DFT results

| Crystal | Symmetry | Case | Method | Remark | Result | experiment |
|---|---|---|---|---|---|---|
| Ta2PdS6 | C2/m | neutral Pd_i, periodic cell with 27 atoms | rev-vdW-DF2 | - | density of states within about 0.4 eV of the Fermi level 0.226 states/eV per atom | - |
| LiFeP | P4/nmm | (100) face, 3.6 Å slab | GGA-PBEsol | doubtful | calculated band gap 0.00 eV | - |
| In3GaTeSe3 | P3m1 | Ge_In (next to 1 In and 3 Te), 1 out of 12 | BLYP+D3(BJ) | doubtful: the moment doesn't fit the electron count, so bands are partly filled on this k-mesh | net spin moment of the cell 0.555 μB; largest spin moment on one atom 0.098 μB | - |
| TiMoS2Te2 | P3m1 | In_Ti, 1 out of 4 | r²SCAN | - | density of states within about 0.4 eV of the Fermi level 0.315 states/eV per atom | - |
| zinc-blende SnC | F-43m | neutral V_Sn, periodic cell with 32 atoms | HSE | doubtful | net spin moment of the cell 3.998 μB | - |
| Rb5H4Cl | I4/mmm | (001) surface, 12.4 Å film | PBE+D3(BJ) | - | ionization potential 3.59 eV | - |
| C15 ZrMo2 | Fd-3m | Hf substituting for Zr, 1 in 8 | GGA-PBE | - | density of states within about 0.4 eV of the Fermi level 0.629 states/eV per atom | - |
| TaNbS2Se2 | C2/m | sheet, 2 layers | PBE+D3(BJ) | - | cleavage energy 0.54 J/m² | - |
| NbWS2Se2 | Pmm2 | - | GFN1-xTB (tight binding) | - | calculated band gap 0.00 eV | - |
| ordered Sb2Se1.5S1.5 | Pmn2_1 | - | PBE+D3(BJ) | - | calculated band gap 0.91 eV | Sb2Se1.5S1.5 (alloy, Pnma): band gap 1.33 eV (nanostructure, optical absorption) |
| CoNi2Si6 | Immm | (001) face, 22.6 Å slab | RPBE | - | density of states within about 0.2 eV of the Fermi level 0.165 states/eV per atom | - |
| EuAg2Au3 | P6/mmm | - | GGA-PBEsol | - | net magnetic moment 1.17 μB per atom | - |
| HfZrO4 | Cmmm | (100) surface, 10.2 Å film | GGA-PBEsol | - | mean distance to the nearest neighbour 2.018 Å; distance between the film's outermost nuclei 9.427 Å; shortest distance between two atoms 1.964 Å | - |
| ScGaAl2S6 | R3 | - | GGA-PBE | - | lattice constant a 6.227 Å; lattice constant c 16.82 Å | - |
| AlSe | C2/m | sheet, 4 layers | r2SCAN+D3(BJ) | - | hole mass (harmonic mean over directions) 0.781 m_e | - |
| Ru | - | (10-10) film, about 9 Å thick, with Co for the outermost Ru | GGA-PBEsol | - | net magnetic moment 0.36 μB per atom | - |